BiSbO4 (space group I41/a) / r2SCAN+D3(BJ) / calculated E_g 2.9 eV
wurtzite indium phosphide, -4.5% equibiaxial strain in (10-10), other strain components zero / r2SCAN0 / calculated E_g 2.7 eV; vs measured: InP (P63mc): band gap 1.42 eV (nanostructure, 300 K, photoluminescence)
zinc mercury oxide Zn2HgO3 (space group R-3m, no. 166) / HSE06 / calculated E_g 2.1 eV
Mo3NbS2Se6 (space group P3m1, no. 156) / GFN1-xTB (tight binding) (remark: doubtful: it relaxed to a cell whose proportions differ from the given one's by over 8%) / calculated E_g 0.0 eV
Zn3GeN (space group Pm-3m) / HSE06 / calculated E_g 0.0 eV
spinel cadmium indate (space group Fd-3m, no. 227), biaxial ε_∥ = +1.2%, (111) plane / HSE06 / calculated E_g 2.4 eV
magnesium mercury chloride MgHg2Cl6 (space group C2/m, no. 12) / r2SCANh / calculated E_g 3.5 eV
Ge3Si (space group P-4m2), at 4 GPa / r2SCAN / calculated E_g 0.6 eV
KRbH2F4 (space group I422), at 2 GPa / PBE0 / calculated E_g 10.1 eV
iridium (Ir) (space group I4/mmm, no. 139) / HSE12 / calculated E_g 0.0 eV; vs measured: Ir (phase not stated): band gap 0 eV (metallic, no gap)
half-Heusler GeHfPt, at 15 GPa / LDA / calculated E_g 1.3 eV
BeTe (space group F-43m), +1.2% biaxial strain in the (110) plane / HSE12s / calculated E_g 2.6 eV; vs measured: unstrained BeTe (F-43m): band gap 2.8 eV (indirect)
In3AlN4 (space group P-43m) / HSE06 / calculated E_g 1.5 eV
pyrochlore Sc2Si2O7 (space group Fd-3m) / DD-RSH-CAM / calculated E_g 7.6 eV
Pt3Al intermetallic (space group Pm-3m, no. 221), biaxial ε_∥ = -2.4%, (001) plane / WC / calculated E_g 0.0 eV
RhNiCuIn intermetallic (space group F-43m, no. 216) / PBEsol / calculated E_g 0.0 eV
LuOPZn (space group R-3m, no. 166), uniaxial strain ∥ [1-100]: -0.8% / TASK / calculated E_g 2.0 eV
Bi2BrO4Y (space group P4/mmm, no. 123) / PBE0-1/3+SOC / calculated E_g 3.3 eV
Be3Cd2Zn2Se7 (space group R3m) / HSE06 / calculated E_g 2.2 eV
zinc platinum nickel nitride ZnPtNi2N (space group P4/mmm, no. 123) / M06-SX / calculated E_g 0.0 eV
barium scandium copper selenide BaScCuSe3 (space group Cmcm, no. 63), in the BaScCuS3 lattice / HSE06 / calculated E_g 1.2 eV
LuMgNO (space group Pmma, no. 51) / HSE06 / calculated E_g 2.5 eV
NbPt3 (space group P63/mmc) / HSE06 / calculated E_g 0.0 eV
Al3P2As (space group P-4m2), at 1 GPa / HSE06 / calculated E_g 2.1 eV